Crystal	Symmetry	System	Theory	Result	expt.
tetragonal copper thallium telluride (Cu2TlTe2)	I4/mmm	Ni at the Cu position, site fraction 1/10	SCAN	density of states within about 0.4 eV of the Fermi level 0.337 states/eV per atom	-
monoclinic Ge5STe4	Cm	-	LDA	hole mass (harmonic mean over directions) 0.253 m_e	-
(10-10) rhombohedral Co-Ni compound CoNi surface	R-3m	4.9 Å thick	PBEsol	mean distance to the nearest neighbour 2.373 Å; distance between the film's outermost nuclei 4.062 Å; shortest distance between two atoms 2.348 Å	-
(0001) ilmenite-type ZnSnO3 surface	-	4.8 Å thick	WC	calculated band gap 2.52 eV	bulk ZnSnO3 (R-3): optical gap 3.7 eV (at an unstated temperature, by optical absorption)